compound & symmetry & case & functional & remark & result & experiment \\
\hline
ordered Ga0.75Al0.25N & Amm2, orthorhombic & +1% uniaxial strain along [010] & PBEsol & - & frequency of the lowest Γ-point optical mode (negative values denote imaginary frequencies) 136.6 cm-1; relative permittivity εr (electronic contribution, averaged over directions) 5.555; isotropically averaged refractive index n(λ → ∞) 2.357 & - \\
ordered Ge0.5Sn0.5Se2 & - & two-dimensional structure, +2.4% biaxial strain in its plane & PET-OMAD-S (machine-learned potential) & - & frequency of the lowest Γ-point optical mode (negative values denote imaginary frequencies) 62.61 cm-1 & - \\
Ni4Cu5Sn3 & P3m1, trigonal & - & PET-OMat-S (machine-learned potential) & - & frequency of the lowest Γ-point optical mode (negative values denote imaginary frequencies) 43.85 cm-1 & - \\
Ni2HgSn & P-6m2, hexagonal & - & PET-OMat-S (machine-learned potential) & - & frequency of the lowest Γ-point optical mode (negative values denote imaginary frequencies) 44.78 cm-1 & - \\
TiSiO4 & I-4, tetragonal & on the lattice of SnSiO4 & PBE & - & frequency of the lowest Γ-point optical mode (negative values denote imaginary frequencies) 84.13 cm-1; relative permittivity εr (electronic contribution, averaged over directions) 2.725 & - \\
SnGe11 & P3m1 & - & GFN1-xTB (tight binding) & - & frequency of the lowest Γ-point optical mode (negative values denote imaginary frequencies) 27.32 cm-1 & - \\
ScPtSb & F-43m, cubic & on the lattice of ScNiSb & PBE & - & frequency of the lowest Γ-point optical mode (negative values denote imaginary frequencies) 193.7 cm-1 & - \\
zincblende BeSe & - & -3.6% uniaxial strain along [111], other dimensions held & PBEsol & - & frequency of the lowest Γ-point optical mode (negative values denote imaginary frequencies) 529.9 cm-1; relative permittivity εr (electronic contribution, averaged over directions) 6.187; isotropically averaged refractive index n(λ → ∞) 2.487; birefringence (ne − no) -0.022 & unstrained BeSe (F-43m): electronic permittivity 6.1 \\
ordered Ge0.75Si0.25 & R3m, rhombohedral & +1.2% shear strain between [0001] and [11-20] & GFN1-xTB (tight binding) & - & frequency of the lowest Γ-point optical mode (negative values denote imaginary frequencies) 57.00 cm-1 & - \\
InS & C2/m, monoclinic & +1% biaxial strain in the (010) plane & CHGNet 0.3.0+D3(BJ) (machine-learned potential) & doubtful: it relaxed to a cell whose proportions differ from the given one's by over 8% & frequency of the lowest Γ-point optical mode (negative values denote imaginary frequencies) 30.27 cm-1 & - \\
WC-type NbN & - & - & PET-OMat-S (machine-learned potential) & - & frequency of the lowest Γ-point optical mode (negative values denote imaginary frequencies) 519.0 cm-1 & - \\
zincblende FeN & F-43m, cubic & +2.4% biaxial strain in the (001) plane & PET-MAD-S 1.6 (machine-learned potential) & - & frequency of the lowest Γ-point optical mode (negative values denote imaginary frequencies) 643.2 cm-1 & - \\
GaAl2 & I4/mmm & - & PET-OMAD-S (machine-learned potential) & - & frequency of the lowest Γ-point optical mode (negative values denote imaginary frequencies) 82.00 cm-1 & - \\
ordered Hg0.5Zn0.5S & P3m1, trigonal & - & PET-OMat-S (machine-learned potential) & - & frequency of the lowest Γ-point optical mode (negative values denote imaginary frequencies) 44.48 cm-1 & - \\
willemite-II Si3N4 & I-43d, cubic & at 5 GPa & PBE & - & frequency of the lowest Γ-point optical mode (negative values denote imaginary frequencies) 276.0 cm-1; relative permittivity εr (electronic contribution, averaged over directions) 4.656 & Si3N4 (amorphous) at ambient pressure: electronic permittivity 3.8 \\
marcasite-type RuP2 & Pnnm & -3% biaxial strain in the (100) plane & PBEsol & - & frequency of the lowest Γ-point optical mode (negative values denote imaginary frequencies) 186.9 cm-1 & - \\
ordered Ge0.25Si0.75C & Pmm2, orthorhombic & - & GFN1-xTB (tight binding) & - & frequency of the lowest Γ-point optical mode (negative values denote imaginary frequencies) 188.9 cm-1 & - \\
Janus SnSSe & P3m1 & +3.6% uniaxial strain along [11-20] & r2SCAN+D3(BJ) & - & frequency of the lowest Γ-point optical mode (negative values denote imaginary frequencies) 138.9 cm-1; relative permittivity εr (electronic contribution, averaged over directions) 8.092; isotropically averaged refractive index n(λ → ∞) 2.845 & - \\
hexagonal diamond Si & P63/mmc, hexagonal & +1% biaxial strain in the (10-10) plane, other dimensions held & PBEsol & - & frequency of the lowest Γ-point optical mode (negative values denote imaginary frequencies) 99.15 cm-1 & - \\
ordered Ta0.5Nb0.5P & Pc, monoclinic & +2% biaxial strain in the (001) plane, other dimensions held & PET-OMat-S+D3(BJ) (machine-learned potential) & - & frequency of the lowest Γ-point optical mode (negative values denote imaginary frequencies) 126.3 cm-1 & - \\
BaPb3 & Pm-3m, cubic & - & SevenNet-0 (machine-learned potential) & - & frequency of the lowest Γ-point optical mode (negative values denote imaginary frequencies) -25.37 cm-1 & - \\
Li4PH & I41/a, tetragonal & - & PBE+D3 & - & frequency of the lowest Γ-point optical mode (negative values denote imaginary frequencies) 97.46 cm-1 & - \\
Sn2Si & P3m1 & - & PET-OMat-S (machine-learned potential) & - & frequency of the lowest Γ-point optical mode (negative values denote imaginary frequencies) 34.05 cm-1 & - \\
Mg2ZnO3 & P-3m1, trigonal & - & r2SCAN+D4 & - & frequency of the lowest Γ-point optical mode (negative values denote imaginary frequencies) 144.2 cm-1; relative permittivity εr (electronic contribution, averaged over directions) 3.447; isotropically averaged refractive index n(λ → ∞) 1.857; birefringence (ne − no) -0.017 & - \\